First-principles data

According to AM05, Co2Si in Pnma has a μ_spin(Co) of 0.26 μB.
At the r²SCAN+D3 level, chalcopyrite zinc tin phosphide shows a highest phonon frequency as q → 0 including the nonanalytic term of 366 1/cm.
At the vdW-DF2 level, spinel cobalt chromite shows a mean atomic volume of 11.1 A^3/atom. In experiments on it, the volume is 10.34 Å³/atom (diffraction).
At the r²SCAN+D3 level, Na2WO4 in Fd-3m shows a mean atomic volume of 13.2 A^3/atom. In experiments on it, the volume is 13.59 Å³/atom (298 K, diffraction).
According to r²SCAN+D3, scheelite hafnium germanate has a formation enthalpy of -2.87 eV/atom.
According to vdW-DF2, perovskite ETO in Pm-3m has a mean atomic volume of 12.7 A^3/atom. In experiments on it, the volume is 11.91 Å³/atom (diffraction).
At the r²SCAN level, Fe3Al2Si4 in Cmcm shows a mean atomic volume of 12.2 A^3/atom. As measured, it has a volume of 12.81 Å³/atom (293 K, diffraction).
According to r²SCAN, NaYbS2 in R-3m has a lattice parameter a of 3.946 angstrom and a unit-cell parameter c of 19.457 angstrom. In the lab, NaYbS2 (R-3m) shows a = 3.91, c = 20 Å (diffraction).
At the PET-MAD (a learned potential that was trained on r²SCAN), at its own relaxed structure and not DFT's level, B2 ScCu in Pm-3m shows a mean atomic volume of 17.1 A^3/atom. In the lab, ScCu (Pm-3m) shows a volume of 17.26 Å³/atom (diffraction).
At the BEEF-vdW, with its ensemble's spread level, ScCl3 in R-3 shows a formation enthalpy of -2.29 eV/atom. Experiment gives it a formation enthalpy of -215 kcal/mol (BiI3 type, 298 K).
According to vdW-DF2, γ′-trinickel aluminide has a mean atomic volume of 12.1 A^3/atom.
According to r²SCAN+U, at 300 K with vibrations, garnet-type Al2Co3Si3O12 has a mean atomic volume of 9.5 A^3/atom. When it is measured, the volume is 9.40 Å³/atom (diffraction).
At the SCAN level, rock-salt strontia shows a C33 of 198 GPa, a C44 of 56.8 GPa and a C66 of 56.8 GPa. As measured, it has a C44 of 56 GPa (NaCl type, single crystal, 298 K).
At the BLYP level, delafossite palladium cobaltate in R-3m shows a lattice parameter a of 2.909 angstrom and a unit-cell parameter c of 18.042 angstrom. Experimentally, it has a = 2.83, c = 17.73 Å (3R delafossite, 300 K).
According to optB86b-vdW, CaCl2-type CaBr2 in Pnnm has a formation enthalpy of -2.09 eV/atom. Measurements on it find a formation enthalpy of -682.8 kJ/mol.
At the PBE0 level, orthorhombic In2La2BaSe7 in Pbam shows a formation enthalpy of -1.68 eV/atom.